Computed values

As measured, ZnSiAs2 (I-42d) has a = 5.61, c = 10.88 Å (chalcopyrite, 298 K) and a density of 4.7 g/cm³ (chalcopyrite).
Q: What does DFT-PBE give for chalcopyrite ZnSiAs2 (space group I-42d)?
A: The lattice parameter along the a axis is 5.675 Å, the c-axis lattice parameter is 11.06 Å, the mass per unit volume is 4.538 g/cc and the average nearest-neighbour interatomic distance is 2.416 Å.

Task: estimate the DFT-PBE result for hexagonal YScO3 (yttrium scandate) (space group P6_3/mmc) (-1.5% biaxial strain in the (0001) plane).
Answer: cell volume per atom 13.5 Å³ per atom

Experimentally, unstrained SnO2 (tetragonal, P42/mnm) has a band gap of 3.6 eV.
Task: estimate the DFT-HSE06 result for hexagonal SnO2 (tin dioxide) (space group P6_222) (on the lattice of TiO2).
Answer: calculated electronic band gap 3.82 eV

Q: What does DFT-PBEsol give for chalcopyrite magnesium silicon arsenide?
A: The lowest zone-center optical phonon frequency (negative if imaginary) is 71.04 cm^-1.

Q: What does PET-OMAD-S (machine-learned potential) give for rhombohedral InAl4P2As3 (space group R3m) (+2% uniaxial strain along [0001])?
A: The total energy per atom referenced to zero strain is 3.353 meV per atom and the stress along the uniaxial loading direction (positive for tension) is 2.347 GPa.

Task: estimate the MS2 result for zinc-blende HfC (space group F-43m).
Answer: cell volume per atom 15.8 Å³ per atom

Task: estimate the DFT-PBEsol result for trigonal Nb6CN2 (space group P312).
Answer: E_f -0.95 eV per atom

Q: What does DFT-PBEsol give for Ta5TiC6 (space group Cmmm) (+0.75% uniaxial strain along [100])?
A: The total energy per atom referenced to zero strain is 1.187 meV per atom and the stress along the uniaxial loading direction (positive for tension) is 4.904 GPa.

Task: estimate the DFT (LDA) result for tetragonal SnMgS2 (tin magnesium sulfide) (space group P4/mmm).
Answer: E_f -1.09 eV per atom

Task: estimate the DFT-PBEsol result for monoclinic Cu2InGaO4 (copper indium gallium oxide) (space group C2/m) (remark: doubtful).
Answer: orientationally averaged electronic relative permittivity εr,∞ 5.766 and orientationally averaged refractive index in the long-wavelength limit 2.401

Q: What does PET-OMat-S (machine-learned potential) give for monoclinic Ba3Cd2Sb4 (barium cadmium antimonide) (space group C2/m) (+1% uniaxial strain along [010])?
A: The total energy per atom referenced to zero strain is 0.362 meV per atom and the stress along the uniaxial loading direction (positive for tension) is 0.343 GPa.

Task: estimate the DFT-PBE result for Ge5Si3 (space group R3m) (+2.25% uniaxial strain along [0001]).
Answer: calculated minimum direct energy gap 0.730 eV

Task: estimate the PW91 result for tetragonal Pt-Co-Cu compound Pt2CoCu9 (space group P4/mmm).
Answer: cell volume per atom 12.5 Å³ per atom

Q: What does DFT-PBEsol give for cubic Ca-Ta-Fe compound CaTaFe4 (space group F-43m) (+1% biaxial strain in the (001) plane)?
A: The mass per unit volume is 8.959 g/cc, the average nearest-neighbour interatomic distance is 2.556 Å, the smallest first-neighbour distance of iron is 2.417 Å, the maximum first-shell bond length around iron is 2.464 Å and the out-of-plane strain normal to (001) is -1.101 %.

Task: estimate the PET-OMat-S (machine-learned potential) result for orthorhombic ZrW2VSi4 (zirconium tungsten vanadium silicide) (space group Pmm2) (at 4 GPa).
Answer: cell volume per atom 15.1 Å³ per atom

Task: estimate the SevenNet-l3i5 (machine-learned potential) result for KBa4Sb3O (space group I4/mcm) (-2.25% biaxial strain in the (010) plane).
Answer: cell volume per atom 36.5 Å³ per atom

Task: estimate the GFN1-xTB (tight binding) result for Sn2GeSi2 (space group R3m) (+1% biaxial strain in the (0001) plane).
Answer: total energy per atom referenced to zero strain 1.837 meV per atom and average in-plane normal stress (+ tensile, − compressive) 1.107 GPa

Q: What does DFT-PBE give for La (space group Fm-3m) (at 8 GPa) (remark: doubtful)?
A: The lattice parameter along the a axis is 4.922 Å, the average nearest-neighbour interatomic distance is 3.481 Å and the average nearest-neighbor distance at the 12-coordinate La site is 3.481 Å.

Task: estimate the DFT-PBEsol result for trigonal Zr2Si3C5 (space group P3m1).
Answer: cell volume per atom 12.6 Å³ per atom

Task: estimate the BLYP result for wurtzite SiGe (space group P6_3mc) (-1.2% uniaxial strain along [11-20]).
Answer: lowest zone-center optical phonon frequency (negative if imaginary) 77.47 cm^-1

Task: estimate the MS2 result for rhombohedral BAlAsSb (space group R3m).
Answer: calculated electronic band gap 0.98 eV

Task: estimate the PBEsol+SOC result for orthorhombic LiYAgP2 (lithium yttrium silver phosphide) (space group Pmmm).
Answer: calculated electronic band gap 0.00 eV

Q: What does MACE-MPA-0 (machine-learned potential) give for hexagonal Mg14InSb (magnesium indium antimonide) (space group P-6m2)?
A: The E_f is -0.05 eV per atom.

Task: estimate the DFT (LDA) result for rhombohedral InSbSe3 (space group R3m) (at 4 GPa).
Answer: DOS near EF (about ±0.2 eV) 0.390 states/eV per atom

Experimentally, GaAs (P63mc) has a highest zone-centre phonon of 267 cm⁻¹ (nanostructure, Raman scattering at room temperature).
Task: estimate the PET-OMat-S+D3(BJ) (machine-learned potential) result for 2H-gallium arsenide (-1.2% biaxial strain in the (0001) plane) (remark: without LO-TO splitting).
Answer: highest Γ-point phonon frequency 270 cm^-1

Q: What does HSE06@PBE give for triclinic HfZrCl8 (hafnium zirconium chloride) (space group P-1)?
A: The calculated electronic band gap is 5.23 eV.

Q: What does mBJ give for orthorhombic Ge2CO6 (space group C222)?
A: The calculated electronic band gap is 5.67 eV.

Q: What does SevenNet-l3i5 (machine-learned potential) give for tetragonal TiInP2 (titanium indium phosphide) (space group P4/mmm)?
A: The elastic constant C44 is 29.92 GPa, the VRH Poisson's ratio is 0.310, the polycrystalline P-wave velocity is 5.387 km s⁻¹, the polycrystalline shear wave velocity is 2.829 km s⁻¹ and the θD^el is 355.5 K.

Q: What does DFT-PBE give for monoclinic K3GaSe3 (potassium gallium selenide) (space group P2_1/c) (-4.5% biaxial strain in the (010) plane)?
A: The maximum first-shell bond length around potassium is 4.424 Å and the out-of-plane strain normal to (010) is 7.157 %.

Q: What does PET-OMat-S+D3(BJ) (machine-learned potential) give for Zn2SeTe (space group R3m)?
A: The E_f is -0.50 eV per atom.

Q: What does DFT-PBEsol give for tetragonal In3PAs2 (space group I-4m2) (+3% biaxial strain in the (001) plane) (remark: without LO-TO splitting)?
A: The highest Γ-point phonon frequency is 284 cm^-1.

Q: What does DFT-PBE give for rhombohedral NaLiTaNbSe6 (space group R3)?
A: The E_f is -0.74 eV per atom.